At the RS-DDH level, RbAgTl2BrCl3 [#6] (lattice parameters set to RbKTl2BrCl3 values) shows a calculated smallest direct gap of 4.758 eV. At the DD-r2SCANH level, CaIn2TiO6 [#146] (under 3 GPa pressure) shows a calculated smallest direct gap of 5.354 eV. According to HSE06, ordered Mg0.5Cd0.5Se [#160] (-1.2% [0001] uniaxial strain) has a calculated smallest direct gap of 2.316 eV, an energy relative to the unstrained cell of 1.081 meV/atom and a uniaxial stress, positive in tension of -0.741 GPa. According to HSE06, KInC2O6 [#148] (-0.8% isotropic strain within the (0001) plane) has a calculated smallest direct gap of 6.079 eV, an energy relative to the unstrained cell of 0.645 meV/atom and a mean in-plane stress, positive in tension of -0.951 GPa. According to r2SCAN+D3(BJ), InGaAl4P6 [#156] has a calculated smallest direct gap of 1.656 eV. According to N12, Al3Ga2PAs4 [#44] has a calculated smallest direct gap of 1.495 eV. According to r²SCAN, CuPt-ordered In0.5Al0.5P has a calculated smallest direct gap of 2.105 eV. Measurements on In0.5Al0.5P (alloy, F-43m) find a smallest direct gap of 2.69 eV (film, 5 K). According to r2SCAN-L, anatase HfO2 [#141] (under 6 GPa pressure) has a calculated smallest direct gap of 5.002 eV. Experiment gives HfO2 (monoclinic, P21/c) at ambient pressure a smallest direct gap of 5.61 eV (powder, 300 K, diffuse reflectance). According to evGW0@r2SCAN, BaSnO3 [#63] has a calculated smallest direct gap of 4.008 eV. As measured, BaSnO3 (cubic perovskite, Pm-3m) has a smallest direct gap of 3.57 eV (single crystal, 300 K, STEM-EELS). At the r²SCAN level, CuAl2AsS2 [#119] (lattice parameters set to CuGa2AsS2 values) shows a calculated smallest direct gap of 1.283 eV. At the LDA+U level, alpha-Zn2V2O7 [#15] (ε_biax = +3% in the (001) plane, all other strains zero) shows a calculated smallest direct gap of 2.971 eV. According to GW (G₀W₀@r2SCAN), GeSi5C6 [#157] has a calculated smallest direct gap of 3.216 eV. According to MN15, ordered ZnS0.75Se0.25 [#160] has a calculated smallest direct gap of 4.095 eV. According to r2SCAN+rVV10+SOC, ordered Al1.5In0.5S3 [#146] has a calculated smallest direct gap of 2.800 eV. At the LDA (VWN) level, InGa2N3 [Imm2] shows a calculated smallest direct gap of 0.747 eV. According to HSE06, Cs2SeBr6 [#225] has a calculated smallest direct gap of 2.866 eV. According to HSE06, K3F2Br [Immm] (+3% uniaxial strain along [100]) has a calculated smallest direct gap of 5.816 eV, an energy relative to the unstrained cell of 1.456 meV/atom and a uniaxial stress, positive in tension of 0.591 GPa. At the PBE0 level, Ba2AgAs [#225] shows a calculated smallest direct gap of 1.386 eV. According to DD-RSH-CAM, Sr3Ga3Ge2SbO14 [#150] (-1.5% isotropic strain within the (0001) plane) has a calculated smallest direct gap of 7.314 eV. At the mBEEF level, ordered MgS0.8Te0.2 [#119] (+2.25% isotropic strain within the (001) plane) shows a calculated smallest direct gap of 3.083 eV. According to evGW0@PBEsol, Ba2CuAgCd2S5 [Cm] (+0.75% biaxial strain in the (001) plane) has a calculated smallest direct gap of 1.744 eV. At the HSE06 level, ScRhH6 [#166] shows a calculated smallest direct gap of 1.378 eV. According to evGW0@r2SCAN, B2AsSb [#160] (+3% strain along the [1-100] axis, no transverse cell relaxation) has a calculated smallest direct gap of 1.807 eV. At the HSE06 level, Cd2Mg5Te7 [#160] shows a calculated smallest direct gap of 2.436 eV. According to r2SCANh, Al3B2As5 [#160] (-1.2% isotropic strain within the (10-10) plane) has a calculated smallest direct gap of 1.202 eV, an energy relative to the unstrained cell of 3.705 meV/atom and a mean in-plane stress, positive in tension of -2.635 GPa. According to HISS, BaMn2Bi2 [#139] (under 1.5 GPa pressure) has a calculated smallest direct gap of 0.945 eV and a largest spin moment on one atom of 4.666 μB. When BaMn2Bi2 (I4/mmm) is measured, the ordered moment is 3.83 μB (for Mn, at 4 K, by neutron diffraction, on a single crystal). According to HSE06, stannite Cu2CdSnS4 [#121] (+3.6% strain along the [100] axis, no transverse cell relaxation) has a calculated smallest direct gap of 1.092 eV, an energy relative to the unstrained cell of 7.453 meV/atom and a uniaxial stress, positive in tension of 3.035 GPa. Experiment gives unstrained Cu2CdSnS4 (I-42m) a band gap of 1.38 eV. According to DD-RSH-CAM, Sr2BiSbO6 [R-3] has a calculated smallest direct gap of 4.952 eV. According to GW (G₀W₀@PBEsol), Li2ScAlO4 [#121] has a calculated smallest direct gap of 7.227 eV. At the DSH level, PNO [#9] (ε_biax = +3% in the (001) plane, all other strains zero) shows a calculated smallest direct gap of 8.802 eV. According to PBEsol, RbLiCdS2 [I-4m2] has a calculated smallest direct gap of 1.932 eV. At the LC-ωPBE level, ordered AlP0.75Sb0.25 [#38] shows a calculated smallest direct gap of 5.381 eV.